Computed values

Calculations on trigonal HfNb3Ti2N6 (P3m1, trigonal) (keeping the HfNb3V2N6 lattice) with r2SCAN yield a mean density of states in a window of roughly ±0.4 eV centred on EF of 0.326 states/eV per atom.
Calculations on kotulskite (PdTe) (-1.2% uniaxial deformation along [1-100]) with HSE06 yield a lowest ω_opt(Γ) (< 0 if imaginary) of 75.93 cm-1.
With r2SCAN, we obtain for cubic LiZnGe (F-43m, cubic) an average volume per atom of 16.1 Å3/atom. When LiZnGe (P-6m2) is measured, the volume is 16.49 Å³/atom (diffraction).
Calculations on ZrNb (Imma) with PBEsol+DMFT yield a maximum long-time d-shell magnetic moment in the paramagnetic phase of 0.184 Bohr magnetons, a maximum instantaneous local moment of a d shell of 1.773 Bohr magnetons and a quasi-particle mass in units of the bare band mass of 1.076.
With PET-OMat-S (machine-learned potential), we obtain for orthorhombic ordered Mg0.2Cd0.4Zn0.4Te (Imm2, orthorhombic) a lowest ω_opt(Γ) (< 0 if imaginary) of 31.15 cm-1.
Calculations on monoclinic ordered Ga1.5Al0.5Se0.5Te0.5S2 (Cm, monoclinic) with vdW-DF2 yield a mean density of states in a window of roughly ±0.4 eV centred on EF of 0.089 states/eV per atom.
With optB88-vdW, we obtain for orthorhombic TaCo2B4 (Immm, orthorhombic) an E_f of -0.48 eV/atom.
With r2SCAN, we obtain for tetragonal Pb3HfTi2O9 (P4mm, tetragonal) an average electron effective mass of 0.90 m₀.
With PET-OMat-S+D3(BJ) (machine-learned potential), we obtain for rhombohedral Mg2CdHg4Te7 (R3m, rhombohedral) an E_f of -0.32 eV/atom.
Calculations on orthorhombic Zn2PtO4 (Cmmm, orthorhombic) with r2SCAN yield a calculated band gap of 1.89 eV.
Calculations on rhombohedral CdGa4As4S (R3m, rhombohedral) (keeping the ZnGa4As4S lattice) with SCAN0 yield a calculated band gap of 2.44 eV.
With r2SCAN, we obtain for rhombohedral InGaZnO4 (R3m, rhombohedral) an average volume per atom of 11.7 Å3/atom.
Calculations on orthorhombic MgZn5Te6 (Pmm2, orthorhombic) with PBEsol yield a lowest ω_opt(Γ) (< 0 if imaginary) of 33.91 cm-1, an average high-frequency dielectric constant of 8.394, a Tr(κL)/3 at 300 K of 12.17 W/(m·K), an isotropic average of the lattice thermal conductivity tensor at 300 K in the absence of isotopic disorder of 12.52 W/(m·K) and a n_avg (long-wavelength limit, mean over directions) of 2.897.
Calculations on monoclinic ScMo5 (C2/m, monoclinic) (+0.75% biaxial strain parallel to (001)) with r2SCAN (remark: without LO-TO splitting) yield a highest phonon wavenumber at q = 0 (without LO–TO splitting) of 289 cm-1.
Calculations on orthorhombic KHg2AlS4 (I222, orthorhombic) with mBEEF yield an average volume per atom of 27.7 Å3/atom.
With GLLB-SC, we obtain for cubic BN (F-43m, cubic) (+1% biaxial strain parallel to (111)) a calculated band gap of 6.58 eV. Measurements on unstrained BN (zincblende, F-43m) find a band gap of 6.4 eV (300 K).
With MS1, we obtain for orthorhombic ordered InP0.25As0.25Sb0.5 (Pmm2, orthorhombic) (at 1.5 gigapascals) an average volume per atom of 30.2 Å3/atom.
With HSE06, we obtain for tetragonal Pd2Cu2Zn (I4/mmm, tetragonal) a lowest ω_opt(Γ) (< 0 if imaginary) of 104.5 cm-1.
With r2SCAN+D4, we obtain for monoclinic ordered Ba0.2Ca0.8O (C2/m, monoclinic) (remark: doubtful) an average electron effective mass of 0.56 m₀.
Calculations on trigonal ordered Si0.5Ge0.5 (P-3m1, trigonal) (+1.5% biaxial strain parallel to (0001)) with PET-OMat-S (machine-learned potential) yield an energy difference ΔE with respect to the unstrained lattice of 5.461 meV per atom and a mean in-plane stress σ∥ (positive = tensile) of 2.580 GPa.
With PBEsol0, we obtain for tetragonal SrTiO3 (I4/mcm) (+2% uniaxial strain along [100], other dimensions held) a calculated smallest valence-to-conduction band gap at the same k-point of 3.942 eV. In experiments on unstrained SrTiO3 (perovskite, I4/mcm), the band gap is 3.26 eV (single crystal, 3 K, optical absorption).
Calculations on NiAs-type PtSn (+1.5% biaxial strain parallel to (0001)) with PET-OMat-S (machine-learned potential) yield a lowest ω_opt(Γ) (< 0 if imaginary) of 68.61 cm-1.
With WC, we obtain for monoclinic HfSi2Ge3N8 (C2/m, monoclinic) (remark: doubtful: it includes the strain energy of another functional's geometry) an E_f of -0.54 eV/atom.
Calculations on rhombohedral Nb3MoS8 (R3m, rhombohedral) (+3% (0001) biaxial strain, out-of-plane dimension fixed) with HSE06+D3(BJ) yield a calculated band gap of 0.00 eV.